DFT results

When BeNaSb (P-6m2) is calculated with DFT (r2SCAN), the mass density is 3.58 g cm⁻³ and the decomposition energy ΔEd (compound minus competing phases) is 28 meV per atom. Experimentally, BeNaSb (Ni2In type, P63/mmc) has a density of 3.71 g/cm³ (directly measured density).
When Mn2LuGdI (P63mc) is calculated with r²SCAN+rVV10, the elastic shear modulus is 32.9 GPa and the Young's modulus is 80 GPa.
We ran DFT (r2SCAN) on NbKSiO5 (P-3m1) and found that its mass density is 3.45 g cm⁻³, its decomposition energy ΔEd (compound minus competing phases) is 47 meV per atom and its cohesive energy (E_coh) is 6.11 eV/atom.
We ran DFT (r2SCAN) on RuPtTe4 (P2/m) and found that its theoretical band gap is 0.0 eV.
We ran r²SCAN with spin-orbit coupling in second variation on Mn2WB2 (P42/mnm) and found that its magnetocrystalline anisotropy constant K (r2SCAN) is -3.99 MJ/m³, its E_MAE/magnetic atom (r2SCAN) is -0.618 meV and its μ_orb of the most magnetic atom (r2SCAN) is 0.031 μ_B.
We ran PBEsol, harmonic on fergusonite yttrium orthoniobate and found that its lowest Γ-point optical phonon frequency (PBEsol, negative if imaginary) is 134 cm^-1, its highest Γ-point phonon frequency without LO-TO splitting (PBEsol) is 799 cm^-1, its PBEsol-calculated frequency of the lowest-lying cell-doubling phonon (negative for an unstable mode) is 81 cm^-1, its PBEsol frequency of the most unstable phonon mode (negative, or 0 if no mode is unstable) is 0 cm^-1, its PBEsol highest phonon frequency ω_max is 828 cm^-1 and its average phonon wavenumber in GGA-PBEsol is 363 cm^-1. Experiment gives it a highest zone-centre phonon of 832 cm⁻¹ (M fergusonite (monoclinic), Raman-active modes only, Raman spectroscopy).
We ran r²SCAN+rVV10 on Cs4CrAgAs3 (Pm) and found that its formation energy is -0.5 eV/atom.
When AuCaLiC4 (C2) is calculated with DFT (r2SCAN), the mass density is 4.06 g cm⁻³, the decomposition energy ΔEd (compound minus competing phases) is 428 meV per atom and the cohesive energy (E_coh) is 5.21 eV/atom.
We ran DFT (r2SCAN) on Pb3Ni3LuGd2 (Amm2) and found that its mass density is 11.46 g cm⁻³, its decomposition energy ΔEd (compound minus competing phases) is 48 meV per atom, its cohesive energy (E_coh) is 4.31 eV/atom and its DOS at the Fermi level is 0.44 per eV per atom.
We ran DFT (r2SCAN) on KGa2F7 (I4/mmm) and found that its formation energy is -2.8 eV/atom.
When ScSmRb2Te4 (R-3m) is calculated with DFT-PBEsol, the mass density is 5.20 g cm⁻³.
When InOF (Fddd) is calculated with DFT (r2SCAN), the cell volume per atom is 13 Å³/atom. In experiments on it, the volume is 12.48 Å³/atom (diffraction).